{"compound": "Zr4Pd5In", "space_group": "P4/mmm", "system": "+2% uniaxial strain along [110], other dimensions held", "method": "HSE06", "calculated band gap [eV]": 0.00}
{"compound": "Hg2NCl", "space_group": "P63/mmc", "method": "PET-MAD-S 1.6 (machine-learned potential)", "elastic constant C44 [GPa]": 6.64, "Poisson's ratio (Hill average)": 0.415, "longitudinal speed of sound in a polycrystal [km/s]": 3.157, "transverse speed of sound in a polycrystal [km/s]": 1.201, "elastic Debye temperature [K]": 136.1}
{"compound": "Ge₂RuSn₃Y₃", "space_group": "P-62m", "system": "+1.5% uniaxial strain along [1-100], other dimensions held", "method": "HSE06", "density of states within about 0.2 eV of the Fermi level [states/eV per atom]": 0.415, "energy relative to the unstrained cell [meV/atom]": 0.772, "uniaxial stress, positive in tension [GPa]": 0.846}
{"compound": "Br₆CoRh", "space_group": "R-3", "method": "r2SCAN", "net magnetic moment [μB per atom]": 0.50}
{"compound": "SrScSb", "space_group": "I4/mmm", "method": "optB86b-vdW", "calculated band gap [eV]": 0.00}
{"compound": "Li₃MgPt₄Zn₄", "space_group": "Cm", "method": "PBEsol", "elastic Debye temperature [K]": 283.5}
{"compound": "Cs₂F₆Pb", "space_group": "Fm-3m", "method": "r2SCAN", "static dielectric constant": 6.4}
{"compound": "MnSe₄Sn", "space_group": "P2/m", "system": "spins parallel", "method": "LDA", "volume [Å³ per atom]": 21.9}
{"compound": "alpha-molybdenum monoboride", "system": "at 4 GPa", "method": "PBEsol", "density of states within about 0.2 eV of the Fermi level [states/eV per atom]": 0.321}
{"compound": "B2 CoFe", "system": "+4.5% biaxial strain in the (110) plane", "method": "HSEsol", "net magnetic moment [μB per atom]": 2.50, "experiment": "unstrained CoFe (CsCl type (B2), Pm-3m): saturation moment per atom = 2.35 μB (atomically ordered)"}
{"compound": "Sc2MnGeO6", "space_group": "R3", "method": "PBEsol", "formation energy [eV per atom]": -2.56}
{"compound": "Fe₂GeZr", "space_group": "Fm-3m", "method": "TASK", "remark": "doubtful", "mean electron effective mass [electron masses]": 1.00}
{"compound": "IrO₄Ta", "space_group": "P2/c", "method": "SevenNet-l3i5 (machine-learned potential)", "lowest optical phonon at the zone centre (negative if imaginary) [cm⁻¹]": 95.01}
{"compound": "AlCoRuZr", "space_group": "F-43m", "method": "PBEsol", "lattice constant a [Å]": 6.115, "density [g/cm³]": 8.081, "mean distance to the nearest neighbour [Å]": 2.648}
{"compound": "C10H10Cl4N2Pt", "space_group": "C2/m", "system": "at 3 GPa", "method": "r2SCAN+D3(BJ)", "lattice constant a [Å]": 9.585, "lattice constant b [Å]": 11.38, "lattice constant c [Å]": 6.607, "density [g/cm³]": 2.970, "mean distance to the nearest neighbour [Å]": 1.319, "shortest distance from H to its first shell of neighbours [Å]": 1.029, "experiment": "C10H10Cl4N2Pt (C2/m): b = 11.695 Å (single crystal, 173 K, single-crystal X-ray diffraction, on the paper's own axes)"}
{"compound": "Hf₂Ir", "space_group": "I4/mcm", "method": "r2SCAN", "density of states within about 0.2 eV of the Fermi level [states/eV per atom]": 0.813}
{"compound": "Co₂Ge₂Nb", "space_group": "P4/mbm", "method": "PBEsol", "bulk modulus [GPa]": 206}
{"compound": "Hf₄PdPt", "space_group": "P4/mmm", "method": "SCAN", "density of states within about 0.2 eV of the Fermi level [states/eV per atom]": 0.529}
{"compound": "ScTaPt4Ga2", "space_group": "P-6m2", "method": "MACE-MPA-0 (machine-learned potential)", "formation energy [eV per atom]": -0.83}
{"compound": "WMo2CrC4", "space_group": "Pmm2", "system": "Pmm2 order with 44% unlike pairs", "method": "PBEsol", "volume [Å³ per atom]": 9.7}
{"compound": "BaAl₂O₄ (barium monoaluminate)", "space_group": "P6₃22", "method": "PBE0", "calculated band gap [eV]": 6.34, "experiment": "BaAl2O4 (P63): band gap = 5.8 eV (approximate)"}
{"compound": "Cr7Ge", "space_group": "Pm-3", "method": "PBEsol", "reflectance at 589 nm [%]": 66.98, "refractive index at 589 nm": 4.074, "refractive index at 193 nm": 1.143, "extinction coefficient at 193 nm": 2.472}
{"compound": "Sr2TiOsO6", "space_group": "Fm-3m", "method": "PET-OMat-S (machine-learned potential)", "bulk modulus [GPa]": 180}
{"compound": "C₃₂H₂₂CuN₈O₄S₄", "space_group": "P1", "method": "rVV10", "net magnetic moment [μB per atom]": 0.01}